{"formula": "NbWMo", "sg": "P3m1", "xc": "r2SCAN", "atomic volume [A^3/atom]": 16.4}
{"formula": "zinc sulfate", "sg": "F4̄3m", "xc": "PBE", "atomic volume [A^3/atom]": 20.3, "experiment": "ZnSO4 (Pnma): volume = 11.48 Å³/atom (diffraction)"}
{"formula": "In₄Al₃P₃As₄", "sg": "R3m", "case": "(0001) in-plane biaxial strain of +0.5%", "xc": "PET-OMat-S (machine-learned potential)", "atomic volume [A^3/atom]": 25.7}
{"formula": "B1 yttrium nitride", "xc": "PBEsol", "atomic volume [A^3/atom]": 14.3, "experiment": "volume = 14.50 Å³/atom (diffraction)"}
{"formula": "TaNbCN", "sg": "P3m1", "xc": "r2SCAN", "atomic volume [A^3/atom]": 11.3}
{"formula": "SnGe₇Si₄", "sg": "P3m1", "xc": "PBEsol", "atomic volume [A^3/atom]": 22.8}
{"formula": "Li₆CdCl₈", "sg": "Fm3̄m", "xc": "PBE", "atomic volume [A^3/atom]": 19.1}
{"formula": "B₃PAs₂", "sg": "Imm2", "case": "(100) in-plane biaxial strain of +0.8%", "xc": "PET-MAD-S 1.6 (machine-learned potential)", "atomic volume [A^3/atom]": 13.1}
{"formula": "SbNiTe₃", "sg": "C2/m", "case": "pressure: 4.5 GPa", "xc": "r2SCAN+rVV10", "atomic volume [A^3/atom]": 25.2}
{"formula": "In₂Ga₂SeTe₃", "sg": "Pmm2", "case": "pressure: 4.5 GPa", "xc": "PBEsol", "atomic volume [A^3/atom]": 24.1}
{"formula": "rhombohedral perovskite lanthanum aluminate", "case": "pressure: 12 GPa", "xc": "PBE+D3", "atomic volume [A^3/atom]": 10.4, "experiment": "LaAlO3 (R-3c) at ambient pressure: volume = 10.85 Å³/atom (diffraction)"}
{"formula": "magnesium diselenite", "sg": "C2/c", "xc": "PET-OMat-S+D3(BJ) (machine-learned potential)", "atomic volume [A^3/atom]": 13.4}
{"formula": "PtPdGeSi", "sg": "P2₁/m", "case": "(100) in-plane biaxial strain of -1%", "xc": "r2SCAN", "atomic volume [A^3/atom]": 15.5}
{"formula": "SnPt₃Se₈", "sg": "C2/m", "xc": "PBE+D3(BJ)", "atomic volume [A^3/atom]": 21.1}
{"formula": "PtNiAl₂", "sg": "P2₁", "case": "(010) in-plane biaxial strain of -0.8%", "xc": "PBEsol", "atomic volume [A^3/atom]": 13.2}
{"formula": "rock-salt silicon carbide", "xc": "PBE", "atomic volume [A^3/atom]": 8.3, "experiment": "SiC (R3m): volume = 10.33 Å³/atom (diffraction)"}
{"formula": "AgBiS2", "sg": "P3m1", "xc": "rev-vdW-DF2", "atomic volume [A^3/atom]": 27.8, "experiment": "AgBiS2 (P-3m1): volume = 22.79 Å³/atom (diffraction)"}
{"formula": "B1 sodium fluoride", "case": "(111) in-plane biaxial strain of -0.75%", "xc": "LDA", "atomic volume [A^3/atom]": 11.1, "experiment": "unstrained NaF (Fm-3m): volume = 12.44 Å³/atom (303 K, diffraction)"}
{"formula": "hexagonal Ni₂In", "xc": "r2SCAN", "atomic volume [A^3/atom]": 13.6, "experiment": "volume = 13.56 Å³/atom (diffraction)"}
{"formula": "SiGe", "sg": "Cm", "xc": "GFN1-xTB (tight binding)", "atomic volume [A^3/atom]": 24.8}
{"formula": "lithium indium diselenide", "sg": "Pna2₁", "xc": "r2SCAN+rVV10", "atomic volume [A^3/atom]": 26.0}
{"formula": "rock-salt YSb", "sg": "Fm-3m", "xc": "r2SCAN", "atomic volume [A^3/atom]": 30.0, "experiment": "volume = 29.28 Å³/atom (diffraction)"}
{"formula": "MnCoAgSn", "sg": "F4̄3m", "case": "under uniaxial strain of +0.8% in the [111] direction", "xc": "SevenNet-l3i5 (machine-learned potential)", "atomic volume [A^3/atom]": 16.1}
{"formula": "osmium", "sg": "P6₃/mmc", "case": "pressure: 2.5 GPa", "xc": "MACE-MPA-0 (machine-learned potential)", "atomic volume [A^3/atom]": 14.2, "experiment": "Os (P63/mmc) at ambient pressure: volume = 13.99 Å³/atom (diffraction)"}
{"formula": "V₂HfTa₂C₅", "sg": "Immm", "case": "(010) in-plane biaxial strain of -0.8%", "xc": "r2SCAN", "atomic volume [A^3/atom]": 10.4}
{"formula": "HfWO₄", "sg": "Pc", "xc": "PBE", "atomic volume [A^3/atom]": 11.2}
{"formula": "NbRu₃O₈", "sg": "Cmmm", "case": "(100) in-plane biaxial strain of +1%", "xc": "GFN1-xTB (tight binding)", "atomic volume [A^3/atom]": 10.8}
{"formula": "BST50", "sg": "I4mm", "xc": "PBEsol", "atomic volume [A^3/atom]": 12.2}
{"formula": "MgZn₃O₄", "sg": "Cc", "xc": "PBE", "atomic volume [A^3/atom]": 12.3}
{"formula": "Ta₂Nb₂WC₅", "sg": "R3̄m", "case": "(0001) in-plane biaxial strain of -2%", "xc": "r2SCAN", "atomic volume [A^3/atom]": 10.8}
{"formula": "In₂Al", "sg": "I4/mmm", "xc": "PET-OMat-S (machine-learned potential)", "atomic volume [A^3/atom]": 24.2}
{"formula": "ReMn₅Pt₂", "sg": "P4/mmm", "case": "(001) in-plane biaxial strain of +1.5%", "xc": "PBE", "atomic volume [A^3/atom]": 13.4}